formula & space group & case & functional & result & experiment \\
\hline
Ba2AgO2Cl & P-6m2 & - & DD-r2SCANH with spin-orbit coupling & calculated band gap 5.00 eV & - \\
rubidium magnesium bismuth arsenide (RbMg4BiAs2) & No. 123 & - & r²SCAN & density 3.92 g/cm³; energy above competing phases 75 meV/atom; cohesive energy 2.61 eV/atom & - \\
magnesium iron fluoride (MgFe2F6) & No. 1 & - & r2SCAN+U & density 3.93 g/cm³ & - \\
cesium gold arsenide (Cs2Au3As2) & No. 164 & - & r2SCAN+rVV10 & energy of formation -0.45 eV/atom & - \\
CsOsWO6 & Imma & - & r2SCAN+rVV10 & net moment 0.00 μB/atom & - \\
cesium thorium oxide (Cs4ThO4) & No. 139 & - & r²SCAN & volume 22.6 Å³/atom & - \\
lithium rhodium boride (LiRh3B) & No. 221 & - & r²SCAN & volume 13.2 Å³/atom & - \\
Rb2Hg(TeO3)2 & No. 166 & - & HSE06 & calculated band gap 3.81 eV & - \\
thallium iron oxide (TlFeO2) & No. 46 & - & r2SCAN+U & volume 16.2 Å³/atom & - \\
vanadium ruthenium arsenide (VRuAs) & No. 129 & - & r²SCAN & net moment 0.00 μB/atom & - \\
NeFe2F6 & No. 225 & - & r2SCAN+U & largest atomic moment 4.08 μB; magnetisation 0.00 T; lead of parallel spins over the best other order -171 meV per magnetic atom & - \\
(P4H4)(NH3)4 & I-4 & - & r2SCAN+D4 & volume 11.3 Å³/atom & - \\
lithium magnesium aluminum fluoride (LiMg2AlF8) & No. 149 & gap: HSE06, wavelength: 200, thickness: 500 & r2SCAN with independent particles and HSE06's gap, at long wavelengths & long-wave refractive index by independent particles 1.38; long-wave birefringence by independent particles 0.009 & - \\
strontium lutetium nickel oxide (Sr3LuNiO6) & No. 167 & - & r²SCAN & calculated band gap 0.00 eV & - \\
Ba2ThTiO6 & Fm-3m & - & PBEsol, harmonic & lowest optical phonon at Γ (negative if imaginary) by PBEsol -112 cm⁻¹; highest phonon at Γ without the LO shift by PBEsol 774 cm⁻¹; lowest phonon among the waves that double the cell (negative if imaginary) by PBEsol -76 cm⁻¹; most imaginary phonon (negative, or 0 if there is none) by PBEsol -112 cm⁻¹; top of the phonon spectrum by PBEsol 774 cm⁻¹; frequency of the octahedra's tilt (negative if imaginary) by PBEsol -112 cm⁻¹ & - \\
potassium mercury sulfide (K2Hg3S4) & No. 72 & - & r²SCAN & net moment 0.00 μB/atom & - \\
NbSe2Br2 & No. 2 & - & HSE06+D3 & volume 24.5 Å³/atom & volume 26.08 Å³/atom (293 K, diffraction) \\
SnO2 & Cm & - & HSE06 & calculated band gap 2.06 eV & SnO2 (P42/mnm): band gap 3.6 eV (n-type) \\
LiCaAl(OH)6 & No. 146 & - & r2SCAN+rVV10 & net moment 0.00 μB/atom & - \\
cesium cobalt oxide (CsCoO2) & No. 122 & - & r2SCAN+U+rVV10 & largest atomic moment 2.72 μB; magnetisation 0.00 T; lead of parallel spins over the best other order -302 meV per magnetic atom & CsCoO2 (Cmce): ordered moment 2.628 μB (for Co, 300 K, neutron powder diffraction) \\
ZnC2O4·2H2O & C2/c & - & r2SCAN+rVV10 & net moment 0.00 μB/atom & - \\
LuO(OH) & No. 29 & - & HSE06 & calculated least direct gap 6.12 eV; density 8.48 g/cm³; energy above competing phases 24 meV/atom & - \\
barium iron oxide (BaFeO4) & No. 62 & - & r2SCANh & net moment 0.00 μB/atom & - \\
barium nickel fluoride (BaNiF4) & No. 36 & - & PBE & largest atomic moment 1.59 μB; magnetisation 0.00 T; lead of parallel spins over the best other order -77 meV per magnetic atom & ordered moment 1.96 μB (orthorhombic, for Ni, 4.2 K) \\
Sr3BiCrTc3O12 & No. 146 & - & r2SCAN+U & volume 12.3 Å³/atom & - \\
potassium manganese oxide (KMn2O4) & No. 11 & - & r²SCAN & density 3.77 g/cm³; energy above competing phases -33 meV/atom; cohesive energy 4.76 eV/atom & - \\
Ba(BF4)2 & No. 89 & - & DD-r2SCANH with spin-orbit coupling & excess of the least direct gap over the band gap by DD-r2SCANH 0.02 eV & - \\
Y2Co3In & P63/mmc & - & r²SCAN & net moment 0.66 μB/atom & - \\
AlOBr & Pmmn & - & r2SCAN+rVV10 & calculated least direct gap 5.30 eV & - \\
hafnium nitride (Hf3N4) & No. 36 & - & PBE & calculated band gap 2.68 eV & Hf3N4 (I-43d): band gap 2.05 eV (soft X-ray absorption and emission spectroscopy) \\
bismuth tungsten oxide (Bi2WO6) & No. 41 & - & HSE06 & calculated least direct gap 3.22 eV & - \\
radium actinium niobium oxide (Ra2AcNbO6) & No. 12 & - & DD-r2SCANH with spin-orbit coupling & excess of the least direct gap over the band gap by DD-r2SCANH 0.06 eV & - \\